Within PBE, K2AlBZrO6 (space group R3m) (remark: without LO-TO splitting) is found to have a highest Γ-point phonon frequency of 1091 cm⁻¹.
CuPt-ordered InGaSb2 (space group R3m) (at 1 GPa) was studied in PET-OMAD-S+D3(BJ) (machine-learned potential) (remark: without LO-TO splitting), where its highest Γ-point phonon frequency equals 217 cm⁻¹.
Within MACE-MPA-0 (machine-learned potential), Ba3Ca2Bi3 (space group P-4m2) (remark: without LO-TO splitting) is found to have a highest Γ-point phonon frequency of 142 cm⁻¹.
Within r²SCAN, NiSi (space group Pmmn) (remark: without LO-TO splitting) is found to have a highest Γ-point phonon frequency of 420 cm⁻¹. When NiSi (Pnma) is measured, the highest zone-centre phonon is 398 cm⁻¹ (film, Raman scattering at room temperature).